DFT results

Crystal  Symmetry  Case  Functional  Mean atomic volume [Å^3/atom]  expt.
AlBP2  P3m1  +1% uniaxial strain along [11-20]  PBEsol+D3(BJ)  16  -
KHg2AlS4  I222  P = 0.5 GPa  r²SCAN+rVV10+SOC  25  -
Al5P2As3  Cm  P = 6 GPa  MACE-MPA-0 (machine-learned potential)  21  -
SnO2  P-3m1  -  rev-vdW-DF2  14  SnO2 (P42/mnm): volume = 11.97 Å³/atom (diffraction)
KAgTe  P-6m2  -  vdW-DF3-opt2  32  -
MgZn4Se2Te3  R3m  +2% uniaxial strain along [1-100]  HSE06  28  -
RbCa2O6I  R-3  -  PBEsol  16  -
Rb3Li2I5  Immm  -  r²SCAN+D3(BJ)-ATM  38  -
LuYTl2Te3S  Pm  -  PET-MAD-S 1.6 (machine-learned potential)  32  -
B3 ZnO  -  +4.5% uniaxial deformation along [001]  Tersoff (force field)  12  unstrained ZnO (P63mc): volume = 11.90 Å³/atom (298 K, diffraction)
BaSrAs2  P-6m2  -  OFR2  33  -
In5PSb4  I-4  -  PET-OMat-S+D3(BJ) (machine-learned potential)  33  -